DFT results

Calculations on GaAlN2 (space group P3m1, trigonal) with MACE-MPA-0 (machine-learned potential) yield a modulus of rigidity (Hill average) of 105.4 GPa, a VRH-averaged elastic modulus E of 261.8 GPa, an elastic constant C11 of 322.2 GPa, an elastic constant C12 of 114.0 GPa, an elastic constant C13 of 70.44 GPa and an elastic constant C33 of 366.3 GPa. Calculations on CuAu-ordered GaInSb2 with PET-MAD-S 1.6 (machine-learned potential) yield an elastic constant C44 of 31.63 GPa, a Poisson's ratio (Voigt–Reuss–Hill average) of 0.270, a Vickers hardness (empirical model) of 3.623 GPa, a longitudinal sound velocity v_l (polycrystalline) of 3.699 km/s, a polycrystalline transverse sound velocity of 2.076 km/s and an elastic Debye temperature θ_D of 216.8 K. With r2SCAN meta-GGA, we obtain for NbTiCa2O6 (space group P4/mmm, tetragonal) (lattice parameters set to Sr2TiNbO6 values) an average nearest-neighbor distance ⟨d_NN⟩ of 2.122 Å and a mean Ca-site bond distance (CN = 12) of 2.819 Å. With PBE+D3(BJ), we obtain for WSSe (space group P-3m1, trigonal) a lattice parameter along the a axis of 3.214 Å, a cell length c of 12.46 Å, a D_calc of 8.788 g cm⁻³ and an average nearest-neighbor distance ⟨d_NN⟩ of 2.452 Å. Calculations on silver subfluoride (Ag2F) with r2SCAN meta-GGA yield an average DOS within approximately ±0.2 eV of the Fermi level of 0.112 states/eV per atom, a modulus of rigidity (Hill average) of 21.53 GPa, a VRH-averaged elastic modulus E of 60.11 GPa, an elastic constant C11 of 113.0 GPa, an elastic constant C12 of 67.72 GPa and an elastic constant C13 of 85.05 GPa. Calculations on Ti2TaHfO8 (space group Cmmm, orthorhombic) with WC yield a net magnetic moment μ of 0.08 μB/atom. Calculations on CoIrGeSi (space group P2_1, monoclinic) (under uniaxial strain of -1% in the [001] direction) with DFT (PBEsol) yield a V/N of 12.7 A^3/atom. With r2SCAN meta-GGA, we obtain for Zr2S2SeTe (space group P3m1) (remark: doubtful: it includes the strain energy of another functional's geometry) a formation enthalpy of -1.33 eV per atom. Calculations on ZrNb2N3 (space group Immm) (+2.4% biaxial strain in the (100) plane) with DFT (PBE) yield a lattice parameter along the a axis of 3.095 Å, a b-axis lattice constant of 4.577 Å, a cell length c of 9.833 Å, a D_calc of 7.607 g cm⁻³, an average nearest-neighbor distance ⟨d_NN⟩ of 2.226 Å and a shortest center-to-vertex distance in the N coordination polyhedron of 2.209 Å. Calculations on Sn3Te2 (space group P2_1/m, monoclinic) with r2SCAN meta-GGA yield an average DOS within approximately ±0.2 eV of the Fermi level of 0.297 states/eV per atom. With RPBE, we obtain for Ge4S2SeTe (space group Cm, monoclinic) (remark: doubtful: it relaxed to a cell whose proportions differ from the given one's by over 8%) a CBM effective mass of 0.25 m_e. Calculations on Al2Mo3Nb3 (space group R32, rhombohedral) (+2% biaxial strain parallel to (0001)) with PET-OMat-S (machine-learned potential) yield a V/N of 16.8 A^3/atom. Calculations on Al12Sb3PAs8 (space group Cm, monoclinic) ((001) plane strained biaxially by +1.5%, remaining dimensions unchanged) with PBE0@PBE yield a calculated bandgap of 2.59 eV. Calculations on Ga4TeSeS2 (space group R3m, rhombohedral) with PBE+D4 yield a V/N of 24.0 A^3/atom. With DFT (PBEsol), we obtain for MnBaSb2 (space group I4/mmm, tetragonal) (under uniaxial strain of -0.75% in the [110] direction) a V/N of 28.6 A^3/atom. In the lab, unstrained MnBaSb2 (I4/mmm) shows a volume of 31.22 Å³/atom (diffraction). With DFT (PBEsol), we obtain for Ga2SrLi2 (space group I4/mmm, tetragonal) (+3% biaxial strain parallel to (001)) (remark: doubtful) a shortest center-to-vertex distance in the Ga coordination polyhedron of 2.412 Å. With r2SCAN meta-GGA, we obtain for PbZrSrBaO6 (space group Pmmm, orthorhombic) a CBM effective mass of 0.31 m_e. Calculations on Pt6GeSi2 (space group P31m, trigonal) (at 2 gigapascals) with MS2 (remark: doubtful) yield a calculated bandgap of 0.00 eV. With DFT-LDA, we obtain for an isolated sheet of HfSSe (both in-plane lattice constants changed by -1%) an E_vac − E_CBM of 5.36 eV. Calculations on Ga3In2P2As3 (space group Cm, monoclinic) with MACE-MPA-0 (machine-learned potential) yield a K_0 of 63 GPa. Calculations on InAlSc2N4 (space group C2, monoclinic) with DFT (PBE) (remark: doubtful: it includes the strain energy of another functional's geometry) yield a total-energy difference E − E(ordered Pmm2) of -14.41 meV/atom. With r2SCAN meta-GGA, we obtain for an isolated sheet of Ga4Bi2Se6Te3 a WF of 5.58 eV. Calculations on Sn4S2SeTe (space group Pm, monoclinic) with rev-vdW-DF2 yield a V/N of 27.4 A^3/atom. With GFN1-xTB (tight binding), we obtain for Ga5AlN6 (space group P3m1) a V/N of 12.9 A^3/atom. Calculations on AsAlN2 (space group P3m1, trigonal) with PET-OMat-S (machine-learned potential) (remark: without LO-TO splitting) yield an ω_max(Γ) of 832 cm^-1. Calculations on Cu3NaOS (space group R3m, rhombohedral) with DFT (PBE) (remark: without LO-TO splitting) yield an ω_max(Γ) of 556 cm^-1. With EAM (force field), we obtain for L10 NiFe (space group P4/mmm) (+2% biaxial strain in the (001) plane, other dimensions held) (remark: without LO-TO splitting) an ω_max(Γ) of 429 cm^-1. With DFT (PBEsol), we obtain for WMoO6 (space group P21/m) a K_0 of 155 GPa. With MEAM (force field), we obtain for Ni6CoMn (space group P4/mmm, tetragonal) (under uniaxial strain of -2% in the [001] direction) an E(ε) − E(0) of 1.970 meV/atom and a tension-positive uniaxial stress of -2.789 GPa. Calculations on Sn2NiCu4Ag (space group Amm2, orthorhombic) with DFT (PBEsol) yield a formation enthalpy of -0.01 eV per atom. With DFT-LDA, we obtain for NiPdFeMn (space group Pmm2, orthorhombic) (remark: doubtful) a V/N of 11.6 A^3/atom. With DFT (PBE), we obtain for Sr2HfSnO6 (space group P4/mmm) (at 16 GPa) a lattice parameter along the a axis of 4.022 Å, a cell length c of 7.989 Å, a D_calc of 7.303 g cm⁻³, an average nearest-neighbor distance ⟨d_NN⟩ of 2.162 Å, a shortest center-to-vertex distance in the Sn coordination polyhedron of 1.977 Å and a maximum first-shell Sn–neighbour separation r_max of 2.011 Å.